According to r2SCAN, ZrNi₂Si₂ (I4/mmm) (+2% biaxial strain parallel to (100)) has a volume of 13.9 Å³ per atom. Measurements on unstrained ZrNi2Si2 (I4/mmm) find a volume of 13.61 Å³/atom (diffraction).